DFT-PBEsol gives rock-salt SnTe (space group Fm-3m) (+1% uniaxial strain along [110]) an energy relative to the unstrained cell of 0.461 meV/atom and a uniaxial stress, positive in tension of 0.554 GPa.
MACE-MPA-0 (machine-learned potential) predicts that In₃YSb₂S₆ (space group Cm) (remark: without LO-TO splitting) has a highest zone-center phonon frequency of 243 cm-1.
DFT-HSE06 predicts that LaAgAlSi₂ (space group I4mm) has a formation energy of -0.37 eV/atom.
GAM predicts that MgO (space group P6₃/m) has a volume of 14.6 Å³/atom. Experiment gives MgO (Fm-3m) a volume of 9.35 Å³/atom (300 K, diffraction).
MACE-MPA-0 (machine-learned potential) predicts that YAgTeSe (space group Cmm2) has a volume of 27.4 Å³/atom.
PET-MAD-S 1.6 (machine-learned potential) predicts that In₃Ga₂AsSb₄ (space group R3m) has a lowest optical phonon at the zone centre (negative if imaginary) of 28.10 cm⁻¹, a mean lattice thermal conductivity at 300 K of 10.66 W/(m K), a lattice thermal conductivity across the c axis at 300 K of 11.91 W/(m K) and a mean lattice thermal conductivity at 300 K with a single isotope of each element of 10.73 W/(m K).
OFR2 predicts that infinite-layer SrCuO₂ has a formation energy of -1.84 eV/atom.
WC predicts that CdSnO₃ (space group P2₁/m) (remark: doubtful) has a hole mass (harmonic mean over directions) of 0.750 m_e.